Calculated properties

Crystal  Space group  System  Method  Remark  Result  experimental value
Bi2GaAlSb4  I-42m  -  DFT (PBEsol)  -  formation enthalpy 0.2 eV/atom  -
bcc Hg(001)  -  thickness t = 7.6 Å  WC  -  conduction band minimum below the vacuum level 4.6 eV  -
SnCuO2(100)  I4mm  thickness t = 3.8 Å  DFT (PBEsol)  -  magnetic moment 0.0 Bohr magnetons per atom  -
ordered Hf0.75Ti0.25O2  Immm  -  DFT (PBEsol)  -  volume per atom 12 Å³/atom  -
Ti2NbAlC2  P3m1  -  DFT (PBE)  -  average DOS within approximately ±0.4 eV of the Fermi level 0.337 states/eV per atom  -
chalcopyrite AgInS2  I-42d  (110) surface, 4.2 Å film  HSE06@PBE  -  conduction band minimum below the vacuum level 3.9 eV  -
CoMnP  Pnma  -  DFT (PBEsol)  -  lattice parameter a 5.775 Å; lattice constant b 3.413 Å; c 6.593 Å  a = 5.96, b = 3.49, c = 6.717 Å (diffraction, on the paper's own axes)
V2CaO6(110)  C2/m  thickness t = 6.8 Å  DFT (PBE)  -  calculated smallest direct gap 2.865 eV  -
NbIr3  -  (111) film, about 9 Å thick, with Rh for the outermost Ir  DFT (PBE)  -  work function 4.9 eV  -
WC-type NbN  P-6m2  (11-20) surface, 8.9 Å film  DFT (PBE)  -  work function 4.1 eV  NbN (phase not stated): work function 3.92 eV
LaB6  Pm-3m  (111) surface, 7.2 Å film  DFT-LDA  doubtful: it includes the strain energy of another functional's geometry  surface formation energy 2.0 J/m^2  -
AuCrO2  R-3m  neutral Cr-on-Au antisite, 28-atom cell  revPBE  -  total magnetization of the cell 26 μB; maximum local spin moment 3.536 μB  -
AlSc2N3  P-3m1  Cd_Al defect, site fraction 1/4  DFT (PBEsol)  -  lattice parameter a 3.127 Å; c 7.531 Å; average distance from the dopant site to its 6 nearest neighbors 2.270 Å; change in average atomic volume 3.845 %  -
Zr2Si(101)  I4/mcm  thickness t = 4.1 Å  DFT (PBEsol)  -  surface formation energy 2.2 J/m^2  -
zinc-blende GaSb  F-43m  -  DFT-LDA  doubtful: the k-mesh, or the interpolation on it, may be too coarse  isotropic shear modulus μ (Hill approximation) 24.73 GPa; modulus of elasticity (Hill average) 63.24 GPa; elastic tensor component C44 27.53 GPa; polycrystalline shear wave velocity 2.089 km/s; Debye characteristic temperature from elastic data 228.0 K  shear modulus 34.2 GPa (isotropic average of measured elastic constants), Young's modulus 88 GPa (zincblende, isotropic polycrystal average), C44 43.16 GPa (298 K, ultrasonic wave velocities), transverse speed of sound 2.52 km/s, Debye temperature 266 K
InNaSe2  R-3m  -  DFT (PBEsol)  -  volume per atom 24 Å³/atom  volume 23.79 Å³/atom (diffraction)
rock-salt LiBr  Fm-3m  -  GW (G0W0 from PBE)  -  calculated band gap 7.1 eV  band gap 7.6 eV (NaCl structure)
WNbC2  P4/mmm  -  PET-MAD-S 1.6 (machine-learned potential)  -  isotropic shear modulus μ (Hill approximation) 132.6 GPa; modulus of elasticity (Hill average) 345.6 GPa; formation energy referenced to the Fm-3m phases of NbC and WC -6.288 meV/atom  -
RhCo  P-6m2  Ru substituting for Co, 1 in 18  DFT (PBEsol)  -  lattice parameter a 2.623 Å; c 4.139 Å; average distance from the dopant site to its 12 nearest neighbors 2.613 Å; change in average atomic volume 0.441 %  -
AlGaInP3  P3m1  Hg_Al defect (site 1 of 2), site fraction 1/6  SevenNet-l3i5 (machine-learned potential)  -  ΔE_sub 1.8 eV  -
ordered GaTe0.5Se0.5  P63mc  ultrathin sheet, 1L nanosheet  r2SCAN+D3(BJ)  doubtful  ionization potential 5.7 eV  -
Pd4Sr2As2SbP  P4mm  -  DFT (PBE)  -  average DOS within approximately ±0.4 eV of the Fermi level 0.427 states/eV per atom  -
Co7Fe  P4/mmm  -  DFT (PBE)  -  average DOS within approximately ±0.4 eV of the Fermi level 1.106 states/eV per atom; electron spin polarization in an energy window around EF -53.06 %; maximum local spin moment 2.571 μB  -
GaBa3N3(0001)  P63/m  thickness t = 5.7 Å  PET-MAD-S 1.6 (machine-learned potential)  -  surface formation energy 0.4 J/m^2  -
MgZn3O4  P3m1  (11-20) surface, 8.0 Å film  SevenNet-l3i5 (machine-learned potential)  -  surface formation energy 1.0 J/m^2  -
ordered Hf0.2Ti0.8N  R-3m  W_Hf defect, site fraction 1/4  DFT (PBE)  -  average DOS within approximately ±0.4 eV of the Fermi level 0.410 states/eV per atom  -
TaPtSe4  P-3m1  In substituting for Pt, 1 in 4  rev-vdW-DF2  -  ΔE_sub 0.5 eV  -
ThNi  Pnma  (100) surface, 20.8 Å film  DFT (PBEsol)  -  surface formation energy 1.7 J/m^2  -
ordered AlSb0.5As0.5  P-4m2  Hg_Al defect, 5% Hg-doped  PBE+D3(BJ)  doubtful: the moment doesn't fit the electron count, so bands are partly filled on this k-mesh  total magnetization of the cell 0.550 μB; maximum local spin moment 0.149 μB  -
PtTiSi(001)  Pnma  thickness t = 14.7 Å  DFT-LDA  doubtful: it includes the strain energy of another functional's geometry  surface formation energy 2.8 J/m^2  -
AlInO3(001)  C2/m  thickness t = 11.7 Å  SevenNet-0 (machine-learned potential)  -  surface formation energy 1.3 J/m^2  -
L12 Cu3Pd(111)  -  thickness t = 10.6 Å  DFT (PBE)  doubtful  average DOS within approximately ±0.2 eV of the Fermi level 0.298 states/eV per atom  -